Task: estimate the HSE06 result for KAg2SbS4 (I-42m).
Answer: calculated Eg^dir 2.07 eV

Q: What does HSE06 give for rhombohedral LuInS₂ (R-3m)?
A: The calculated Eg^dir is 2.55 eV.

Q: What does HSE06 give for rhombohedral Ra₃Sn₂Te₆ (R-3c)?
A: The calculated Eg^dir is 1.83 eV, the calculated E_gap with SO coupling is 1.48 eV, the density is 5.64 g/cm^3 and the energy relative to competing phases is 38 meV atom⁻¹.

Q: What does HSE06 give for hexagonal Cu₃Sc₂InO₆ (P6₃/mcm)?
A: The calculated Eg^dir is 3.16 eV and the calculated E_gap with SO coupling is 3.15 eV.

Task: estimate the HSE06 result for rhombohedral Sr₃WO₆ (R-3).
Answer: calculated Eg^dir 4.75 eV

Task: estimate the r2SCAN result for rocksalt NdN (remark: 4f levels left out).
Answer: calculated Eg^dir 0.21 eV

Task: estimate the HSE06 result for AgScHfSe2S2 (P4122).
Answer: calculated Eg^dir 1.49 eV, calculated E_gap with SO coupling 1.40 eV, density 5.58 g/cm^3 and energy relative to competing phases 4 meV atom⁻¹

Task: estimate the HSE06 result for cubic Sr₆NbO₈ (Fm-3m).
Answer: calculated Eg^dir 1.42 eV

Q: What does HSE06 give for orthorhombic InAl₂P₃ (Cmc2₁)?
A: The calculated Eg^dir is 2.76 eV and the calculated E_gap with SO coupling is 2.51 eV.

Task: estimate the r2SCANh result for rhombohedral Ca₄Fe₁₄O₂₅ (R32).
Answer: calculated Eg^dir 2.38 eV, density 4.56 g/cm^3 and energy relative to competing phases 14 meV atom⁻¹

Task: estimate the HSE06 result for fergusonite LaNbO₄ (C2/c).
Answer: calculated Eg^dir 5.44 eV
When it is measured, the optical gap is 4.35 eV (from a fit that allows for excitons, at an unstated temperature, by diffuse reflectance, on a powder).

Task: estimate the HSE06 result for orthorhombic Cu₂ZnSiSe₄ (Pmn2₁).
Answer: calculated Eg^dir 1.68 eV, calculated E_gap with SO coupling 1.65 eV, density 5.17 g/cm^3 and energy relative to competing phases -15 meV atom⁻¹
When it is measured, the smallest direct gap is 2.35 eV (wurtz-stannite, 300 K), the band gap is 2.15 eV (wurtz-stannite, indirect, E perpendicular to c, extrapolated to 0 K) and the density is 5.22 g/cm³ (orthorhombic, experimental density).

Task: estimate the r2SCAN+rVV10 result for cubic Ga₃AlSb₄ (P-43m).
Answer: calculated Eg^dir 0.75 eV

Q: What does HSE06 give for rhombohedral Zn₅Al₁₈O₃₂ (R3m)?
A: The calculated Eg^dir is 5.56 eV, the density is 4.26 g/cm^3 and the energy relative to competing phases is 37 meV atom⁻¹.

Q: What does HSE06 give for orthorhombic HgAlSiAs₃ (C222)?
A: The calculated Eg^dir is 0.75 eV and the calculated E_gap with SO coupling is 0.66 eV.

Q: What does PBE0 give for monoclinic Si₂AsPCl₂ (P2₁)?
A: The calculated Eg^dir is 3.85 eV, the density is 2.40 g/cm^3 and the energy relative to competing phases is 50 meV atom⁻¹.

Task: estimate the HSE06 result for triclinic AuAlF₈ (P-1).
Answer: calculated Eg^dir 3.65 eV

Q: What does HSE06+D3 give for Bi3GaAl2Mo2Se13 (P312)?
A: The calculated Eg^dir is 0.86 eV, the calculated E_gap with SO coupling is 0.85 eV, the density is 6.39 g/cm^3 and the energy relative to competing phases is 98 meV atom⁻¹.

Q: What does HSE06+D3 give for rhombohedral ZnGaPS (R3m)?
A: The calculated Eg^dir is 2.95 eV, the calculated E_gap with SO coupling is 2.76 eV, the density is 4.21 g/cm^3 and the energy relative to competing phases is 29 meV atom⁻¹.

Q: What does HSE06 give for hexagonal BN (P-6m2)?
A: The calculated Eg^dir is 5.00 eV.
Experiment gives BN (hexagonal (h-BN), P63/mmc) a smallest direct gap of 6.45 eV (film, doped, 300 K, photocurrent excitation spectroscopy).

Task: estimate the HSE06 result for orthorhombic Cs₄(SO₄)Te (Pmc2₁).
Answer: calculated Eg^dir 3.18 eV, density 4.10 g/cm^3 and energy relative to competing phases 12 meV atom⁻¹

Task: estimate the HSE06 result for BiMgTaO6 (P-421m).
Answer: calculated Eg^dir 2.01 eV

Task: estimate the r2SCAN result for orthorhombic MgGa₂GeN₄ (Pmn2₁).
Answer: calculated Eg^dir 2.80 eV

Task: estimate the HSE06 result for BaB2Se6 (Cmce).
Answer: calculated Eg^dir 2.64 eV

Q: What does HSE06 give for cubic Be₆SiCl₄F₁₂ (I-43m)?
A: The calculated Eg^dir is 7.98 eV.

Task: estimate the r2SCAN+D4 result for W2O3(BO3)2 (R32).
Answer: calculated Eg^dir 2.41 eV

Q: What does HSE06 give for tetragonal La₂Ta₂O₇I₂ (P4₂/m)?
A: The calculated Eg^dir is 2.25 eV.

Task: estimate the HSE06 result for rhombohedral Rb₂BaMo₂O₈ (R-3m).
Answer: calculated Eg^dir 6.14 eV

Q: What does HSE06 give for orthorhombic GeB₄O₇ (Pmn2₁)?
A: The calculated Eg^dir is 6.23 eV, the calculated E_gap with SO coupling is 5.56 eV, the density is 3.82 g/cm^3 and the energy relative to competing phases is 39 meV atom⁻¹.

Task: estimate the HSE06 result for tetragonal Mg₄TcN₅ (I-4).
Answer: calculated Eg^dir 2.64 eV, calculated E_gap with SO coupling 2.62 eV, density 3.41 g/cm^3 and energy relative to competing phases 68 meV atom⁻¹

Task: estimate the HSE06 result for 1T-SnSe₂.
Answer: calculated Eg^dir 1.85 eV and calculated E_gap with SO coupling 1.21 eV
Experiment gives it a smallest direct gap of 1.62 eV (CdI2 type, single crystal, 300 K, forbidden direct transitions, optical absorption edge) and a band gap of 1.23 eV (piezoreflectance and absorption).

Task: estimate the HSE06 result for tetragonal BaSr₂Ge₄Se (I4/mcm).
Answer: calculated Eg^dir 0.88 eV and calculated E_gap with SO coupling 0.88 eV